Simulation summary

Calculations on Al2InRu12 in I4/m with DFT (r2SCAN) yield a ρ of 10.85 g/cc, an average nearest-neighbor distance of 2.623 angstrom, a cell length a of 6.069 angstrom, a length of lattice vector c of 11.48 angstrom and an In-site bond length averaged over the 12 nearest neighbours of 2.810 angstrom.
Calculations on O6Sc2SrZr in P4/mmm with DFT (PBEsol) yield a ρ of 4.855 g/cc, an average nearest-neighbor distance of 2.126 angstrom, a cell length a of 3.921 angstrom, a length of lattice vector c of 8.116 angstrom and a Sc-site bond length averaged over the 6 nearest neighbours of 2.006 angstrom.
With r2SCANh, we obtain for CaAgBi in P63mc (at 4 GPa) (remark: doubtful) a calculated Eg of 0.5 eV.
Calculations on InGa3N2As2 in Cmm2 with hybrid DFT (HSE06) (remark: doubtful: it includes the strain energy of another functional's geometry) yield a heat of formation of -0.1 eV/atom.
With HSE12, we obtain for Cu4Si in I4/m (-1% uniaxial strain along [110]) a volume per atom of 12 Å^3/atom.
With DFT (LDA), we obtain for ordered GeS0.5Se0.5 in P4/mmm (remark: without LO-TO splitting) a highest-frequency Γ mode without LO–TO splitting of 136 1/cm.
Calculations on AgCrNb2 in P4/mmm with vdW-DF3-opt2 yield a volume per atom of 16 Å^3/atom.
With GW (G0W0 from HSE06), we obtain for beta-InSe (-1% uniaxial strain along [0001]) a calculated Eg of 1.5 eV. In experiments on unstrained InSe (P63/mmc), the band gap is 1.28 eV.
With DFT (PBEsol), we obtain for KLuO2 in P63/mmc a volume per atom of 15 Å^3/atom.
With DFT (PBEsol), we obtain for MnCoNi14 in Amm2 (-1.2% uniaxial strain along [010]) a calculated Eg of 0.0 eV.
With DFT (r2SCAN), we obtain for O5Os2P in I41/amd (-2% uniaxial strain along [001]) (remark: doubtful) an E(ε) − E(0) of 2.262 meV/atom.
With hybrid DFT (HSE06), we obtain for MgIn2HfO6 in R-3 (-1% uniaxial strain along [1-100]) an average electron effective mass of 0.36 mₑ.